Computed values

Cs₂F₆NaTl [Fm3̄m] by vdW-DF-cx (remark: without LO-TO splitting) → top zone-centre optical mode 456 cm-1
CMgNiRh₂ [P4/mmm], -1.6% isotropic strain within the (110) plane by DFT (PBEsol) (remark: without LO-TO splitting) → top zone-centre optical mode 632 cm-1
ZrGeO4 [I41/a] by r2SCAN meta-GGA (remark: without LO-TO splitting) → top zone-centre optical mode 794 cm-1; vs measured: highest zone-centre phonon 802 cm⁻¹ (powder, Raman spectroscopy)
Al₂RhTi [P6̄m2], using the TiAgAl₂ cell parameters by PET-OMAD-S (machine-learned potential) (remark: without LO-TO splitting) → top zone-centre optical mode 287 cm-1
AgAu₂Zn [P4/mmm] by r2SCAN meta-GGA (remark: without LO-TO splitting) → top zone-centre optical mode 168 cm-1
CaGeO₅Zr [C2/c], +1.6% biaxial strain in (001), no Poisson relaxation by DFT (PBEsol) (remark: without LO-TO splitting) → top zone-centre optical mode 823 cm-1
Sn2GaO [R3m] by MACE-MPA-0 (machine-learned potential) (remark: without LO-TO splitting) → top zone-centre optical mode 332 cm-1
hexagonal Ni₃Sn, uniaxial ε_[11̄00] = +2.4%, ε_⊥ = 0 by DFT (PBEsol) (remark: without LO-TO splitting) → top zone-centre optical mode 265 cm-1
Cd₃Pb₂STe₄ [R3m] by r2SCAN meta-GGA (remark: without LO-TO splitting) → top zone-centre optical mode 173 cm-1
Be₃Cu₅S₆Se₂ [P3m1] by DFT (PBEsol) (remark: without LO-TO splitting) → top zone-centre optical mode 564 cm-1
MgSnZr₂ [P4/mmm] by DFT (PBEsol) (remark: without LO-TO splitting) → top zone-centre optical mode 269 cm-1
Nb₃Zn [Pm3̄m], using the Zr₃Zn cell parameters by HSE06 hybrid DFT (remark: without LO-TO splitting) → top zone-centre optical mode 159 cm-1
BaCaO₄Sr₂ [Cmmm], -2.4% isotropic strain within the (001) plane by DFT (PBEsol) (remark: without LO-TO splitting) → top zone-centre optical mode 441 cm-1
GeSbZr [P4/nmm], uniaxial ε_[001] = +2%, ε_⊥ = 0 by HISS (remark: without LO-TO splitting) → top zone-centre optical mode 211 cm-1
PdY [Cmcm], uniaxial ε_[010] = +2.4%, ε_⊥ = 0 by r2SCAN meta-GGA (remark: without LO-TO splitting) → top zone-centre optical mode 156 cm-1
kesterite-type Cu₂S₄SnZn, uniaxial [001] strain of +1% by HSE12s (remark: without LO-TO splitting) → top zone-centre optical mode 360 cm-1; vs measured: unstrained Cu2S4SnZn (I-4): highest zone-centre phonon 352 cm⁻¹ (single crystal, polarised Raman scattering)